{"compound": "HfCoNiSi2", "space_group": "I-4m2", "method": "PET-OMat-S (machine-learned potential)", "C44 [GPa]": 96.30, "Poisson's ratio from the Hill-averaged bulk and shear moduli": 0.302, "polycrystalline longitudinal sound velocity [km s⁻¹]": 5.743, "transverse wave speed cT in a polycrystalline solid [km s⁻¹]": 3.058, "Debye temperature from elastic constants [K]": 427.9}
{"compound": "Li2TaSbO6", "space_group": "R3", "method": "CHGNet 0.3.0+D3(BJ) (machine-learned potential)", "C44 [GPa]": 4.00, "Poisson's ratio from the Hill-averaged bulk and shear moduli": 0.390}
{"compound": "wurtzite MgO", "space_group": "P63mc", "method": "PET-OMat-S (machine-learned potential)", "C44 [GPa]": 57.90, "Poisson's ratio from the Hill-averaged bulk and shear moduli": 0.315, "polycrystalline longitudinal sound velocity [km s⁻¹]": 7.944, "transverse wave speed cT in a polycrystalline solid [km s⁻¹]": 4.126, "Debye temperature from elastic constants [K]": 597.0, "measured": "MgO (cubic, Fm-3m): Debye temperature = 950 K (single crystal); MgO (rock salt, Fm-3m): Poisson's ratio = 0.18 (293 K), longitudinal speed of sound = 9.699 km/s (298 K, Hill average of single-crystal elastic constants, ultrasonic pulse), transverse speed of sound = 6.049 km/s (300 K, Hill average of single-crystal elastic constants, ultrasonic pulse)"}
{"compound": "InGa3As4", "space_group": "P-4m2", "method": "PET-OMat-S+D3(BJ) (machine-learned potential)", "C44 [GPa]": 43.35, "Poisson's ratio from the Hill-averaged bulk and shear moduli": 0.280, "empirical-model Hv [GPa]": 4.951, "polycrystalline longitudinal sound velocity [km s⁻¹]": 4.484, "transverse wave speed cT in a polycrystalline solid [km s⁻¹]": 2.481, "Debye temperature from elastic constants [K]": 284.1}
{"compound": "Hf2Si2SeS", "space_group": "P4mm", "method": "GGA-PBE", "remark": "doubtful", "C44 [GPa]": 88.28, "Poisson's ratio from the Hill-averaged bulk and shear moduli": 0.223, "polycrystalline longitudinal sound velocity [km s⁻¹]": 5.074, "transverse wave speed cT in a polycrystalline solid [km s⁻¹]": 3.031, "Debye temperature from elastic constants [K]": 383.7}
{"compound": "lithium metaarsenite", "space_group": "R-3m", "method": "SevenNet-l3i5+D3(BJ) (machine-learned potential)", "C44 [GPa]": 53.35}
{"compound": "Mg2Zn5STe6", "space_group": "R3m", "method": "SevenNet-0+D3(BJ) (machine-learned potential)", "C44 [GPa]": 11.26}
{"compound": "Al5P3As2", "space_group": "R3m", "method": "GFN1-xTB (tight binding)", "C44 [GPa]": 28.62, "Poisson's ratio from the Hill-averaged bulk and shear moduli": 0.289, "empirical-model Hv [GPa]": 5.073, "polycrystalline longitudinal sound velocity [km s⁻¹]": 6.232, "transverse wave speed cT in a polycrystalline solid [km s⁻¹]": 3.393, "Debye temperature from elastic constants [K]": 405.3}
{"compound": "NiBrI", "space_group": "R3m", "method": "MACE-MPA-0+D3(BJ) (machine-learned potential)", "C44 [GPa]": 5.68, "Poisson's ratio from the Hill-averaged bulk and shear moduli": 0.273}
{"compound": "IrNiCu2", "space_group": "P4mm", "method": "SevenNet-l3i5 (machine-learned potential)", "C44 [GPa]": 84.78, "Poisson's ratio from the Hill-averaged bulk and shear moduli": 0.331, "polycrystalline longitudinal sound velocity [km s⁻¹]": 4.229, "transverse wave speed cT in a polycrystalline solid [km s⁻¹]": 2.128, "Debye temperature from elastic constants [K]": 305.9}
{"compound": "TlGaBi2", "space_group": "P4/mmm", "method": "PET-MAD-S 1.6 (machine-learned potential)", "remark": "doubtful: it relaxed to a cell whose proportions differ from the given one's by over 8%", "C44 [GPa]": 10.74}
{"compound": "Li3Pb", "space_group": "Fm-3m", "method": "GGA-PBE", "C44 [GPa]": 31.33, "Poisson's ratio from the Hill-averaged bulk and shear moduli": 0.218}
{"compound": "tantalum arsenide", "space_group": "I41md", "method": "SevenNet-0 (machine-learned potential)", "C44 [GPa]": 41.05}
{"compound": "TiMoN2", "space_group": "P4/mmm", "method": "PET-OMat-S (machine-learned potential)", "C44 [GPa]": 40.96, "Poisson's ratio from the Hill-averaged bulk and shear moduli": 0.363, "polycrystalline longitudinal sound velocity [km s⁻¹]": 7.370, "transverse wave speed cT in a polycrystalline solid [km s⁻¹]": 3.414, "Debye temperature from elastic constants [K]": 534.0}
{"compound": "MoSiC2", "space_group": "P63mc", "method": "PET-OMat-S (machine-learned potential)", "C44 [GPa]": 59.65}
{"compound": "CdZnSe2", "space_group": "P3m1", "method": "PET-OMAD-S (machine-learned potential)", "C44 [GPa]": 17.46, "Poisson's ratio from the Hill-averaged bulk and shear moduli": 0.341, "polycrystalline longitudinal sound velocity [km s⁻¹]": 3.839, "transverse wave speed cT in a polycrystalline solid [km s⁻¹]": 1.886, "Debye temperature from elastic constants [K]": 215.1}
{"compound": "ZrZn2Ga", "space_group": "P4/mmm", "method": "MACE-MPA-0 (machine-learned potential)", "C44 [GPa]": 83.09, "Poisson's ratio from the Hill-averaged bulk and shear moduli": 0.244, "polycrystalline longitudinal sound velocity [km s⁻¹]": 5.454, "transverse wave speed cT in a polycrystalline solid [km s⁻¹]": 3.175, "Debye temperature from elastic constants [K]": 409.1}
{"compound": "Al2PAs", "space_group": "R3m", "method": "MACE-MPA-0 (machine-learned potential)", "C44 [GPa]": 34.74, "Poisson's ratio from the Hill-averaged bulk and shear moduli": 0.312, "empirical-model Hv [GPa]": 5.891, "polycrystalline longitudinal sound velocity [km s⁻¹]": 6.874, "transverse wave speed cT in a polycrystalline solid [km s⁻¹]": 3.591, "Debye temperature from elastic constants [K]": 427.3}
{"compound": "Hf5TiC2N4", "space_group": "P-3m1", "method": "MACE-MPA-0 (machine-learned potential)", "C44 [GPa]": 171.8}
{"compound": "CaHfMoO6", "space_group": "P312", "method": "MACE-MPA-0 (machine-learned potential)", "C44 [GPa]": 33.74, "Poisson's ratio from the Hill-averaged bulk and shear moduli": 0.297, "polycrystalline longitudinal sound velocity [km s⁻¹]": 5.250, "transverse wave speed cT in a polycrystalline solid [km s⁻¹]": 2.823, "Debye temperature from elastic constants [K]": 391.0}
{"compound": "ZrMoN2", "space_group": "P-3m1", "method": "PET-OMAD-S (machine-learned potential)", "C44 [GPa]": 218.1, "Poisson's ratio from the Hill-averaged bulk and shear moduli": 0.232, "polycrystalline longitudinal sound velocity [km s⁻¹]": 7.989, "transverse wave speed cT in a polycrystalline solid [km s⁻¹]": 4.718, "Debye temperature from elastic constants [K]": 703.3}
{"compound": "BaMgSe2", "space_group": "R-3m", "method": "MACE-MPA-0 (machine-learned potential)", "C44 [GPa]": 24.99}
{"compound": "Si3Ge", "space_group": "P-4m2", "method": "MACE-MPA-0 (machine-learned potential)", "C44 [GPa]": 59.33, "Poisson's ratio from the Hill-averaged bulk and shear moduli": 0.260, "empirical-model Hv [GPa]": 6.898, "polycrystalline longitudinal sound velocity [km s⁻¹]": 6.750, "transverse wave speed cT in a polycrystalline solid [km s⁻¹]": 3.844, "Debye temperature from elastic constants [K]": 460.6}
{"compound": "Hg2SSe", "space_group": "P3m1", "method": "SevenNet-0 (machine-learned potential)", "C44 [GPa]": 8.57, "Poisson's ratio from the Hill-averaged bulk and shear moduli": 0.390, "polycrystalline longitudinal sound velocity [km s⁻¹]": 2.814, "transverse wave speed cT in a polycrystalline solid [km s⁻¹]": 1.194, "Debye temperature from elastic constants [K]": 130.8}
{"compound": "W", "space_group": "Im-3m", "method": "GGA-PBE", "C44 [GPa]": 142.9, "Poisson's ratio from the Hill-averaged bulk and shear moduli": 0.292, "polycrystalline longitudinal sound velocity [km s⁻¹]": 5.190, "transverse wave speed cT in a polycrystalline solid [km s⁻¹]": 2.811, "Debye temperature from elastic constants [K]": 368.8, "measured": "C44 = 152.7 GPa (single crystal, 293 K, ultrasonic), Poisson's ratio = 0.28 (polycrystal, 295 K), longitudinal speed of sound = 5.18 km/s (ultrasonic), transverse speed of sound = 2.883 km/s (298 K, quasi-isotropic), Debye temperature = 315 K (calorimetric, fit at T near theta/2)"}
{"compound": "GaBP2", "space_group": "R3m", "method": "PET-OMAD-S (machine-learned potential)", "C44 [GPa]": 58.93}
{"compound": "LaSb2FeO6", "space_group": "R3", "method": "PET-OMat-S (machine-learned potential)", "remark": "doubtful: it relaxed to a cell whose proportions differ from the given one's by over 8%", "C44 [GPa]": 12.76, "Poisson's ratio from the Hill-averaged bulk and shear moduli": 0.363, "polycrystalline longitudinal sound velocity [km s⁻¹]": 4.126, "transverse wave speed cT in a polycrystalline solid [km s⁻¹]": 1.915, "Debye temperature from elastic constants [K]": 246.9}
{"compound": "hexagonal sodium antimonide", "space_group": "P63/mmc", "system": "lattice parameters set to Na3Bi values", "method": "PET-OMat-S (machine-learned potential)", "C44 [GPa]": 6.20, "Poisson's ratio from the Hill-averaged bulk and shear moduli": 0.240, "polycrystalline longitudinal sound velocity [km s⁻¹]": 3.205, "transverse wave speed cT in a polycrystalline solid [km s⁻¹]": 1.874, "Debye temperature from elastic constants [K]": 195.1}
{"compound": "Fe2Cu2InAl", "space_group": "P-6m2", "method": "PET-OMat-S (machine-learned potential)", "C44 [GPa]": 31.05}
{"compound": "In2YAlN4", "space_group": "P3m1", "method": "PET-MAD-S 1.6 (machine-learned potential)", "C44 [GPa]": 33.91}
{"compound": "B2 MgY", "method": "LDA", "C44 [GPa]": 44.92, "Poisson's ratio from the Hill-averaged bulk and shear moduli": 0.274, "polycrystalline longitudinal sound velocity [km s⁻¹]": 4.653, "transverse wave speed cT in a polycrystalline solid [km s⁻¹]": 2.597, "Debye temperature from elastic constants [K]": 292.6, "measured": "C44 = 39 GPa"}
{"compound": "CoAgCu", "space_group": "P3m1", "method": "EAM (force field)", "C44 [GPa]": 33.84, "Poisson's ratio from the Hill-averaged bulk and shear moduli": 0.368, "polycrystalline longitudinal sound velocity [km s⁻¹]": 4.458, "transverse wave speed cT in a polycrystalline solid [km s⁻¹]": 2.037, "Debye temperature from elastic constants [K]": 285.7}